Simulation summary

CsAlThS4 (space group P2_1/m, monoclinic)
functional: r2SCAN+rVV10
volume: 27.8 Å³/atom

KPu4Cl12 (space group Im-3)
functional: r2SCAN+U
volume: 33.8 Å³/atom

La4Mg3Ir2 (space group P2/m)
functional: r²SCAN
volume: 28.1 Å³/atom

C4H6Cl4N2Zr (space group P21/c)
functional: r2SCAN+rVV10
volume: 15.1 Å³/atom
measured: volume 16.46 Å³/atom (diffraction)

C7H3NO4Pb (space group P2_1/c, monoclinic)
functional: r2SCAN+rVV10
volume: 11.3 Å³/atom

Ca2CuIn6Sn2 (space group P4/mmm, tetragonal)
functional: r²SCAN
volume: 24.7 Å³/atom

K2Ge3Te5 (space group C2/m, monoclinic)
functional: r2SCAN+rVV10
volume: 33.2 Å³/atom

Pd4Cu5Ge (space group P-1, triclinic)
functional: r²SCAN
volume: 13.2 Å³/atom